Computed values

[DFT (PBEsol)] Ta2W2Ir (space group I4/mmm): volume = 16.2 Å³ per atom
[r2SCAN meta-GGA] Ba3MoO6 (space group C2/m), +2% (010) biaxial strain: volume = 17.2 Å³ per atom
[SevenNet-l3i5 (machine-learned potential)] MgCdZn2O4 (space group I-42m): volume = 13.4 Å³ per atom
[r2SCAN meta-GGA] ordered Hg0.25Zn0.75Se (space group R3m): volume = 24.3 Å³ per atom
[HSE06 hybrid DFT] Sn3PbSi2 (space group Imm2): volume = 30.5 Å³ per atom
[HSE06 hybrid DFT] BeCd3Te2Se2 (space group Cmm2): volume = 28.5 Å³ per atom
[HSE06 hybrid DFT] Ba2AgCu2 (space group R-3m): volume = 35.0 Å³ per atom
[DFT (PBEsol)] AuCd (space group R-3m): volume = 18.2 Å³ per atom [lab value: AuCd (Pm-3m): volume 18.30 Å³/atom (diffraction)]
[r2SCAN meta-GGA] Nb2Ru (space group P-3m1): volume = 16.4 Å³ per atom
[r²SCAN+SOC] PdAgSn4 (space group P4/mmm): volume = 24.0 Å³ per atom
[r²SCAN+D3(BJ)] KSnSe3 (space group P-1): volume = 30.6 Å³ per atom
[HSE06 hybrid DFT] VRu (space group P4/mmm): volume = 13.1 Å³ per atom [lab value: volume 13.54 Å³/atom (diffraction)]
[HSE06 hybrid DFT] BaPt5 (space group P6/mmm): volume = 19.2 Å³ per atom
[r2SCAN meta-GGA] BaCrNiAs2 (space group I-4m2) (remark: doubtful): volume = 21.1 Å³ per atom
[DFT (PBEsol)] NaInO2 (space group I-42d) (remark: doubtful: it relaxed to a cell whose proportions differ from the given one's by over 8%): volume = 15.7 Å³ per atom
[DFT-LDA] Cr4AlInB4 (space group C2/m): volume = 9.7 Å³ per atom
[DFT-LDA] BaCa2P2 (space group P-3m1), uniaxially strained by -1.5% along [11-20]: volume = 28.9 Å³ per atom
[HSE06 hybrid DFT] RbFeSe2 (space group C2/c), +0.8% biaxial strain in the (010) plane: volume = 32.0 Å³ per atom
[r²SCAN+D4] BaCaCO3F2 (space group P63/mmc): volume = 13.3 Å³ per atom
[r²SCAN+SOC] Lu2C3N6 (space group R-3c): volume = 15.2 Å³ per atom [lab value: volume 15.13 Å³/atom (293 K, diffraction)]
[PET-OMat-S (machine-learned potential)] ZrAuIn (space group P63mc): volume = 21.2 Å³ per atom
[r²SCAN+SOC] Ca10CuAg (space group I4/mmm): volume = 36.1 Å³ per atom
[PET-OMat-S+D3(BJ) (machine-learned potential)] MgHgZn2Se4 (space group I-42m): volume = 25.0 Å³ per atom
[HSE06 hybrid DFT] FrCsAt2 (space group P4/mmm): volume = 54.4 Å³ per atom
[r2SCAN meta-GGA] NiAl5 (space group I4/mcm): volume = 15.5 Å³ per atom
[MACE-MPA-0+D3(BJ) (machine-learned potential)] Rb2Li2CaZnSe4 (space group C222): volume = 26.6 Å³ per atom
[HSE06 hybrid DFT] Rb2ThPbSeS3 (space group Pm): volume = 31.2 Å³ per atom
[r2SCAN meta-GGA] La4Lu (space group R-3m), at 2 GPa: volume = 33.1 Å³ per atom
[DFT (PBEsol)] TiNbNi2Zn2 (space group P-3m1): volume = 13.1 Å³ per atom
[rVV10] YMgNS (space group R-3m): volume = 18.5 Å³ per atom
[DFT (PBEsol)] TiMoCu2Ge4 (space group P4mm): volume = 14.3 Å³ per atom
[r2SCAN meta-GGA] SrPdGa3 (space group I4mm): volume = 20.4 Å³ per atom